First-principles data

* monoclinic SiGe (space group P21/m), +2.4% biaxial strain in the (001) plane, other dimensions held: PBEsol strain energy 14.77 meV/atom, average in-plane normal stress (+ tensile, − compressive) 4.393 GPa
* chromium ditelluride, 2D form: PW91 (remark: not the ground state) net spin moment 0.78 μB per atom
* orthorhombic Zr2N2ClBr (space group Pmm2), -0.8% biaxial strain in the (001) plane: LDA (VWN) theoretical Eg^dir 1.819 eV
* trigonal TaWSe2Te2 (space group P3m1), -1.5% biaxial strain in the (0001) plane: PBE+D3(BJ) lattice constant a 3.376 angstrom, lattice parameter c 26.74 angstrom, ρ 9.788 g cm⁻³, average nearest-neighbor distance 2.643 angstrom, minimum first-shell distance around W 2.543 angstrom, longest W–neighbour distance in the first coordination sphere 2.713 angstrom
* fluorite-type PtGa2 (space group Fm-3m): r²SCAN volume 17.4 Å3/atom [expt.: volume = 17.21 Å³/atom (diffraction)]
* rhombohedral In2SeS (space group R3m), -1.5% uniaxial strain along [0001]: PBE+D3(BJ) volume 27.5 Å3/atom
* rhombohedral Mg2CdZn2O5 (space group R3m), +0.75% biaxial strain in the (10-10) plane: PET-OMAD-S (machine-learned potential) strain energy 0.788 meV/atom, average in-plane normal stress (+ tensile, − compressive) 1.340 GPa
* NbTiSi2 (space group Cmmm): LDA density of states N(E) averaged over approximately EF ± 0.2 eV 0.528 states/eV per atom
* hexagonal iron monosilicide (space group P6/mmm): LDA volume 12.4 Å3/atom
* MgS (space group P63mc): PBEsol (remark: without LO-TO splitting) highest-frequency Γ mode without LO–TO splitting 393 cm⁻¹ [expt.: MgS (Fm-3m): highest zone-centre phonon = 240 cm⁻¹ (infrared spectroscopy)]
* tetragonal niobium arsenide (space group I41md), on the lattice of NbP: PBE (remark: doubtful) arithmetic mean of the Voigt and Reuss shear moduli 86.45 GPa, Young's modulus (Voigt–Reuss–Hill average) 232.4 GPa, elastic tensor component C11 371.8 GPa, elastic tensor component C12 236.7 GPa, elastic tensor component C13 199.4 GPa, elastic tensor component C33 274.3 GPa
* Ir3Ni3GeSi2 (space group P-6), -1.5% biaxial strain in the (0001) plane: PBE strain perpendicular to the (0001) plane 1.771 %
* tetragonal MgInGa (space group I-4m2): PBEsol volume 23.8 Å3/atom
* tetragonal BaCaPd4P4 (space group I4/mmm): r²SCAN theoretical bandgap 0.00 eV
* monoclinic Hf2Zr3VN6 (space group C2): PBE density of states N(E) averaged over approximately EF ± 0.4 eV 0.375 states/eV per atom
* infinite-layer SrFeO2 (space group P4/mmm), spins ferromagnetic: PBE+U density of states N(E) averaged over approximately EF ± 0.4 eV 0.044 states/eV per atom, spin polarization P close to the Fermi level 49.57 %, maximum spin magnetic moment on a single atom 3.635 μ_B [expt.: SrFeO2 (P4/mmm): ordered moment = 3.6 μB (for Fe, at 10 K, by neutron diffraction, on a powder)]